| crystal | space group | case | theory | remark | result | experimental value |
|---|---|---|---|---|---|---|
| Na₄NiPd₃O₈ | C2/m | - | r²SCAN+U | - | Neel temperature 1.4 K | - |
| HgGa₄As₄Se | R3m | V_Se | DD-RSH-CAM | - | transition level above valence band (+2/0) 0.18 eV; transition level below conduction band (+2/0) 0.97 eV; transition level above valence band (0/-1) 1.01 eV; transition level below conduction band (0/-1) 0.14 eV; transition level above valence band (-1/-2) 1.13 eV; transition level below conduction band (-1/-2) 0.02 eV | - |
| lithium monophosphide (LiP) | P2₁/c | free carriers (electrons) | HSE06 + SOC | - | highest power factor over relaxation time (with a coefficient of at least 100 microvolt per K, 600 K) 23 ×10¹⁰ W/(m K² s) | - |
| AgAsS | Pnma | holes | r²SCAN + SOC | The undoped crystal's own electrons and holes change the coefficient by 10 μV/K or more up to 10¹⁸ per cm³ at 300 K, up to 10¹⁹ at 600 K and up to 10²⁰ at 900 K, and the second set's often at heavier doping and lower temperature too. Those values, of which some even have their sign reversed, hang on the gap, and on giving electrons and holes the same relaxation time. r2SCAN usually makes a gap too narrow. HSE06 gives these bands a gap of 0.60 eV | highest power factor over relaxation time (300 K) 6.8 ×10¹⁰ W/(m K² s); highest power factor over relaxation time (600 K) 20 ×10¹⁰ W/(m K² s); highest power factor over relaxation time (900 K) 35 ×10¹⁰ W/(m K² s) | - |
| Y₃AlC₃ | Pmma | - | HSE06 + SOC | - | undoped Seebeck coefficient with scattering by density of states (600 K) -3 μV/K | - |
| Mn₂Pt₉Ag | P4/mmm | - | r²SCAN + SOC | - | orbital moments (spins along c, Mn) 0.025 μB; orbital moments (spins along a, Mn) 0.026 μB | - |
| CdGaSbSe | R3m | Mn_Ga, Δμ at the growth limit of lowest defect ΔHf | r²SCAN+rVV10 with HSE06 band edges | - | formation energy with Fermi level in mid gap 0.90 eV | - |
| Ti₃CrCo₂ | Cmmm | - | r2SCAN meta-GGA | - | mean spins with what they induce (Cr) 1.03 μB; mean spins with what they induce (Co) 1.16 μB | - |
| NaAuGa₃ | I4mm | - | r2SCAN meta-GGA | - | quadrupole coupling size (Au) 257 MHz; highest NQR line (Au) 129 MHz | - |
| SrYAg | I4mm | - | r2SCAN meta-GGA | - | resistivity times mean free path along worst axis 41.3 ×10⁻¹⁶ Ω m² | - |
| CrCo5Pt6 | Immm | - | r²SCAN + SOC | - | orbital moments (spins along a, Cr) 0.045 μB; orbital moments (spins along c, Cr) 0.054 μB | - |
| Cs₂AmO₄ | I4/mmm | - | r²SCAN shifted to the HSE06 gap | - | direct absorption at 589 nm 2.3 per μm | - |
| ceria (CeO₂) | - | Wᵢ | r²SCAN with HSE06 band edges | further charges may be stable | transition level above valence band (+6/+4) 1.63 eV; transition level below conduction band (+6/+4) 1.88 eV; transition level above valence band (+4/+3) 2.01 eV; transition level below conduction band (+4/+3) 1.50 eV; transition level above valence band (+3/+2) 2.03 eV; transition level below conduction band (+3/+2) 1.48 eV | - |
| ZrNbAu | P4/nmm | gold-197 Mössbauer spectra | r2SCAN meta-GGA | - | quadrupole splitting (Au) -1.76 mm/s; field gradient Vzz (Au) -16.6 ×10²¹ V/m²; field gradient's asymmetry (Au) 0.00 | - |
| VRhSb | F4̄3m | - | r²SCAN + SOC | - | magnetic anisotropy constant -0.28 MJ/m³; magnetic anisotropy energy -0.098 meV per magnetic atom | - |
| BaPt(PO₄)₂ | C2/m | - | r2SCAN meta-GGA | - | vibrational entropy (50 K) 20 J/(mol K) | - |
| Mn₄FeCo₁₀Si₅ | R3̄m | - | r²SCAN + SOC | - | orbital moments (spins along c, Fe) 0.042 μB; orbital moments (spins along a, Fe) 0.041 μB | - |
| Sr4InGe | C2/c | - | r2SCAN meta-GGA | - | quadrupole coupling size (Ge) 85.3 MHz; highest NQR line (Ge) 14.2 MHz | - |
| AuZn₃Ga | P2₁ | - | r2SCAN meta-GGA | - | field gradient Vzz (Au) 11.2 ×10²¹ V/m²; field gradient's asymmetry (Au) 0.69; quadrupole coupling size (Au) 148 MHz; highest NQR line (Au) 79.4 MHz | - |
| pyrite-type platinum diantimonide | - | - | revTPSS | - | lattice constant a 6.461 Å | a = 6.44 Å |
| gallium(III) sulfide (Ga₂S₃) | R3̄m | - | r²SCAN + SOC | The undoped crystal's own electrons and holes change the coefficient by 10 μV/K or more up to 10¹⁹ per cm³ at 600 K and up to 10²⁰ at 900 K, and the second set's often at heavier doping and lower temperature too. Those values, of which some even have their sign reversed, hang on the gap, and on giving electrons and holes the same relaxation time. r2SCAN usually makes a gap too narrow. HSE06 gives these bands a gap of 1.01 eV | undoped Seebeck coefficient (c, 300 K) 56 μV/K | - |
| Ba4RhCl3 | P2/c | - | r²SCAN+rVV10 | - | formation energy -1.75 eV/atom | - |
| K₃BiHg₂O₆ | C2/m | - | r2SCAN meta-GGA | - | field gradient Vzz (Hg) -55.0 ×10²¹ V/m²; field gradient's asymmetry (Hg) 0.16 | - |
| rhombohedral GST124(0001) with a monoclinic Cu₂SiS₃(010) overlayer | - | - | r²SCAN+rVV10 with HSE06 band edges | this method missed its lab check | conduction offset (film less substrate) 1.58 eV | - |
| La2Cu4AuSi3 | P-4m2 | 197Au Mössbauer spectrum | r2SCAN meta-GGA | - | quadrupole splitting (Au) 2.77 mm/s; field gradient Vzz (Au) 26.1 ×10²¹ V/m²; field gradient's asymmetry (Au) 0.00 | - |
| BaMg₂PtGa | P4/mmm | - | r2SCAN meta-GGA | - | field gradient Vzz (Pt) -8.90 ×10²¹ V/m²; field gradient's asymmetry (Pt) 0.00 | - |
| CrMn₄Co₃ | P4/mmm | - | r²SCAN + SOC | - | orbital moments (spins along c, Cr) -0.012 μB; orbital moments (spins along a, Cr) -0.011 μB | - |
| Rh₃Ir₂Pd | P4/mmm | iridium-193 Mössbauer spectra | r2SCAN meta-GGA | - | quadrupole splitting (Ir) 0.01 mm/s; field gradient Vzz (Ir) 0.057 ×10²¹ V/m²; field gradient's asymmetry (Ir) 0.00 | - |
| MgHf2Au2 | P4/mbm | 197Au Mössbauer spectrum | r2SCAN meta-GGA | - | quadrupole splitting (Au) 1.79 mm/s; field gradient Vzz (Au) 15.8 ×10²¹ V/m²; field gradient's asymmetry (Au) 0.65 | - |
| half-Heusler ErPdSb | - | - | r²SCAN0 | - | formation energy -1.45 eV/atom | - |
| grossular (Ca₃Al₂Si₃O₁₂) | - | Ti_Al, Δμ at the growth limit of lowest defect ΔHf | r²SCAN with HSE06 band edges | - | formation energy with Fermi level in mid gap -0.40 eV | - |
| Fe₃Ni₁₂Al | P4/mmm | - | r²SCAN + SOC | - | magnetic anisotropy constant -0.10 MJ/m³; magnetic anisotropy energy -0.0079 meV per magnetic atom | - |